Calculated properties

YPbPS (P4/mmm)
functional: DFT-PBE
D(E) averaged from about 0.2 eV below to about 0.2 eV above EF: 0.057 states/eV per atom
G_Hill: 41.30 GPa
isotropic Young's modulus in the Voigt–Reuss–Hill (VRH) scheme: 103.5 GPa
C11: 130.7 GPa
C12: 64.28 GPa
C13: 21.17 GPa

tellurium (C2/m)
functional: DFT (LDA)
mean atomic volume: 31 Å³ per atom
experiment: Te (P3121): volume 33.99 Å³/atom (diffraction)